Calculated properties

LiEuCl3 (Pnma) / DFT-r2SCAN / calculated band gap 1.36 eV
double perovskite Ca2MnReO6 / DFT-HSE06 / calculated band gap 1.30 eV
K2YBiSe4 (P2/m) / DFT-HSE06 / calculated band gap 2.49 eV
Al(HF2)F2 (R3) / DFT-r2SCAN / calculated band gap 8.83 eV
BiClF8 (Cmcm) / DFT-r2SCAN / calculated band gap 2.84 eV
BaAgSb (P-6m2) / DFT-HSE06 / calculated band gap 0.37 eV
RbHF2·H2O (Pc) / DFT-r2SCAN / calculated band gap 6.42 eV
FeSbS (P2_1/c) / G0W0 with spin-orbit coupling / calculated band gap 0.89 eV
Lu3O3(BO3) (C2/m) / DD-r2SCANH with spin-orbit coupling / calculated band gap 7.30 eV
NaAg2SI (Amm2) / DFT-HSE06 / calculated band gap 1.17 eV
inverse spinel Cd2SnO4 (Imma) / DD-r2SCANH with spin-orbit coupling / calculated band gap 2.67 eV
Rb2NaInF6 (Fm-3m) / DFT-HSE06 / calculated band gap 7.78 eV
KBaFeH7 (P-42_1m) / DFT-HSE06 / calculated band gap 3.65 eV
CaTi2O5 (Pmmn) / DFT-HSE06 / calculated band gap 4.83 eV
Ba2YInSe5 (Cmc2_1) / DFT-HSE06 / calculated band gap 2.04 eV [measured: band gap = 2.31 eV (powder, diffuse reflectance)]
CaF2 (P4_2/mnm) / DFT-r2SCAN / calculated band gap 7.60 eV [measured: CaF2 (Fm-3m): band gap = 11.92 eV]
BaCr2Te2 (I4/mmm) / r2SCAN+rVV10 / calculated band gap 0.10 eV
NaAgO (I4/mmm) / DFT-HSE06 / calculated band gap 2.41 eV
RbKPtC2 (P-3m1) / DFT-HSE06 / calculated band gap 1.73 eV
CsMnVSe4 (I-4) / DFT-r2SCAN / calculated band gap 0.71 eV
InPS4 (I-4) / DFT-HSE06 / calculated band gap 3.49 eV [measured: band gap = 3.44 eV]
Tl2PtF6 (P-3m1) / DFT-HSE06 / calculated band gap 4.36 eV
Lu2CuPS2 (C2/m) / DFT-HSE06 / calculated band gap 0.44 eV
InGeSe3 (P-31m) / DFT-HSE06 / calculated band gap 1.22 eV
HgBr2 (P-3m1) / DFT-HSE06 / calculated band gap 2.63 eV [measured: HgBr2 (Cmc21): band gap = 3.5 eV (end member of Hg(Br,I)2 series)]
ReO3-type CaHfF6 / DFT-HSE06 / calculated band gap 9.50 eV
ErFeC2 (Amm2) / DFT-r2SCAN (remark: 4f levels left out) / calculated band gap 0.00 eV
Rb2PaTaSe6 (Fm-3m) / DFT-HSE06 / calculated band gap 0.34 eV
InOH (Pmn2_1) / rev-vdW-DF2 / calculated band gap 0.00 eV
Hf2Ir2Bi (P4/mbm) / DFT-PBE / calculated band gap 0.00 eV
Li2HfTeO6 (R3) / r2SCANh / calculated band gap 5.02 eV [measured: band gap = 3.98 eV (powder)]
Cs2Os2Mo6O27 (P-3) / r2SCAN+U / calculated band gap 2.40 eV